First-principles data

Compound & Symmetry & Case & measured & Theory & Remark & Result \\
\hline
Au3In2Ag & C2/m, monoclinic & - & - & DFT-PBEsol & - & volume 19.0 Å³ per atom \\
Ba2TiRuO6 & P4/mmm, tetragonal & biaxially strained by +1.5% in the (100) plane & - & rSCAN & doubtful & magnetic moment 0.20 μB per atom \\
TaNb2WSi4 & R3m, rhombohedral & - & - & PET-OMAD-S (machine-learned potential) & doubtful: it relaxed to a cell whose proportions differ from the given one's by over 8%; without LO-TO splitting & maximum zone-center phonon frequency (no LO-TO splitting) 376 1/cm \\
L21 TiCo2Sn & - & under 1.5 GPa & TiCo2Sn (Fm-3m) at ambient pressure: volume = 14.02 Å³/atom (diffraction) & DFT-PBE & - & volume 14.0 Å³ per atom \\
sodium zinc fluoride (NaZnF3) & Pnma, orthorhombic & biaxially strained by -3% in the (001) plane & - & DFT-r2SCAN & - & electron effective mass m* 0.50 m_0 \\
HgZnSeTe & R3m, rhombohedral & biaxially strained by -1.2% in the (0001) plane & - & DFT-PBE & - & volume 29.5 Å³ per atom \\
AlN & F-43m & +0.8% uniaxial strain along [111] & - & DFT-PBEsol & - & energy difference ΔE with respect to the unstrained lattice 0.837 meV per atom; uniaxial stress (tension positive) 3.321 GPa \\
HfCrNbN3 & Imm2, orthorhombic & under 16 GPa & - & DFT-PBE & - & magnetic moment 0.31 μB per atom \\
Ru4Ge3Si & R3 & -1% biaxial strain in the (0001) plane & - & DFT-r2SCAN & - & volume 13.8 Å³ per atom \\
ramsdellite manganese dioxide & - & biaxially strained by -3% in the (001) plane & - & DFT-PBE & - & distance from O to its farthest first-shell neighbor 1.924 Å; out-of-plane strain normal to (001) 4.066 % \\
ordered In0.75Ga0.25P & P-43m, cubic & ε_biax = +2.4% in the (111) plane, all other strains zero & - & DFT-PBE & - & energy difference ΔE with respect to the unstrained lattice 12.94 meV per atom; average in-plane stress (σxx + σyy)/2 (tensile > 0) 3.320 GPa \\
In2O3 & Pbca & +1.5% biaxial strain in the (001) plane & unstrained In2O3 (R-3c): volume = 12.61 Å³/atom (diffraction) & DFT-PBE & - & volume 13.3 Å³ per atom \\
In4Ga4P5As3 & Cm & - & - & DFT-PBE & - & lattice constant a 14.29 Å; unit-cell parameter b 8.226 Å; lattice parameter c 7.142 Å; density ρ 4.709 g cm⁻³; mean NN distance 2.472 Å; β angle of the conventional unit cell 110.1 degrees \\
Hf2Si2PI & P4mm & - & - & DFT-PBE & - & density ρ 7.886 g cm⁻³; mean NN distance 2.685 Å; lattice constant a 3.583 Å; lattice parameter c 9.368 Å; mean distance d_avg of the 5 nearest atoms from the I site 3.099 Å \\
zinc phosphide (Zn3P2) & Pn-3m, cubic & - & Zn3P2 (P42/nmc): volume = 18.59 Å³/atom (diffraction) & DFT-r2SCAN & - & volume 18.0 Å³ per atom \\
WSSe & P3m1, trigonal & - & WSSe (P3m1): optical gap = 1.9 eV (film, 1 layer, 0 K, photoluminescence) & vdW-DF-C09 & - & calculated bandgap energy 0.58 eV \\
AgInAu2Sn & P3m1, trigonal & under 2 GPa & - & DFT (LDA) & - & density of states N(E) averaged over approximately EF ± 0.2 eV 0.347 states/eV per atom \\
PbSnS2 & P3m1, trigonal & - & - & rev-vdW-DF2 & - & volume 31.6 Å³ per atom \\
TiPS3 & R-3, rhombohedral & biaxially strained by -1% in the (0001) plane & - & PBE+D3(BJ) & - & density of states N(E) averaged over approximately EF ± 0.2 eV 0.465 states/eV per atom; spin polarisation of the electronic states near the Fermi level 6.52 %; maximum local spin moment 0.497 μ_B; energy difference ΔE with respect to the unstrained lattice 1.832 meV per atom; average in-plane stress (σxx + σyy)/2 (tensile > 0) -1.528 GPa \\
rock-salt HgTe & Fm-3m & - & HgTe (F-43m): volume = 33.85 Å³/atom (diffraction) & PBE+D3 & - & volume 27.8 Å³ per atom \\
ordered Ge1.5Si1.5N4 & R3, rhombohedral & under uniaxial strain of -3.6% in the [0001] direction, other dimensions fixed & - & DFT-PBEsol & doubtful & hole effective mass mh* harmonically averaged over directions 1.284 m_0; energy difference ΔE with respect to the unstrained lattice 20.93 meV per atom \\
TiV2NbO8 & Immm, orthorhombic & under +0.75% shear between [100] and [001] & - & DFT-PBEsol & - & density of states N(E) averaged over approximately EF ± 0.4 eV 0.468 states/eV per atom; spin polarisation of the electronic states near the Fermi level 85.84 %; maximum local spin moment 1.028 μ_B; energy difference ΔE with respect to the unstrained lattice 0.192 meV per atom; σ_shear 0.792 GPa \\
RhCu & P-6m2, hexagonal & biaxially strained by +2% in the (0001) plane & - & revPBE & - & density of states N(E) averaged over approximately EF ± 0.2 eV 1.369 states/eV per atom; ⟨vF⟩ 2.777 10⁵ m/s; spin polarisation of the electronic states near the Fermi level -21.33 %; maximum local spin moment 0.287 μ_B \\
InGa3P4 & R3m & +3% biaxial strain in the (0001) plane, other dimensions held & - & DFT-PBEsol & - & hole effective mass mh* harmonically averaged over directions 0.183 m_0; energy difference ΔE with respect to the unstrained lattice 20.82 meV per atom; average in-plane stress (σxx + σyy)/2 (tensile > 0) 4.995 GPa \\